Simulation summary

1. PtIrTi2Si4 (No. 6): PET-MAD-S 1.6 (machine-learned potential) (remark: without LO-TO splitting) highest zone-center phonon frequency 475 cm⁻¹
2. GeSi9 (No. 44): HSE06@PBE theoretical band gap 1.07 eV
3. BST 50/50 (BaSrTi2O6) (No. 225), -3% [111] uniaxial strain: BLYP hole mass (harmonic mean over directions) 1.179 m_e
4. Ni6SiTe2 (No. 107): PET-OMat-S (machine-learned potential) (remark: without LO-TO splitting) highest zone-center phonon frequency 314 cm⁻¹
5. high quartz (silicon(IV) oxide), (0001) biaxial strain, ε = +3%: non-SCC DFTB (tight binding) lowest optical phonon at the zone centre (negative if imaginary) 44.94 cm⁻¹
6. NaCl-type strontium monotelluride: PBE+D3(BJ) theoretical band gap 1.77 eV [observed: smallest direct gap = 3.6 eV (optical spectroscopy)]
7. Pt3TiSi3Ge (No. 6), +1% [010] uniaxial strain: PBEsol lattice constant a 5.569 Å, lattice constant b 3.605 Å, lattice constant c 6.148 Å, density 10.63 g/cm³, mean distance to the nearest neighbour 2.448 Å, shortest distance from Ti to its first shell of neighbours 2.517 Å
8. Na3InSe2 (No. 47), pressurized to 2 GPa: r2SCAN (remark: doubtful: the k-mesh, or the interpolation on it, may be too coarse) lattice constant b 5.301 Å, density 3.289 g/cm³, mean distance to the nearest neighbour 2.704 Å, shortest distance from Se to its first shell of neighbours 2.650 Å, change in volume -8.643 %